Computed values

Within HSE06+D3, orthorhombic CsSCN [Pnma, #62] is found to have a lattice constant a of 7.916 angstrom, a cell parameter along the b axis of 6.226 angstrom and a length of lattice vector c of 8.297 angstrom. Experiment gives it a = 7.978, b = 6.332, c = 8.332 Å (diffraction, on the paper's own axes).

Within PBEsol, Reuss's bound at 300 K, on the crystal relaxed again in that, gamma-CuI [F-43m, #216] is found to have a bulk modulus of 46 GPa. In the lab, it shows a bulk modulus of 36.6 GPa (powder, high-pressure neutron diffraction).

Within rev-vdW-DF2, rock-salt MgS is found to have a polycrystalline shear modulus G of 54.9 GPa, a polycrystalline Young's modulus E of 133 GPa, an isotropic Poisson's ratio of 0.210, a C<sub>11</sub> of 148 GPa, a C<sub>12</sub> of 40.4 GPa and a C<sub>13</sub> of 40.4 GPa.

Within r2SCAN+D4, Co3O4 [Fd-3m] (remark: with HSE06's ε∞) is found to have a frequency of the highest optical mode at Γ with LO–TO splitting of 715 cm^-1.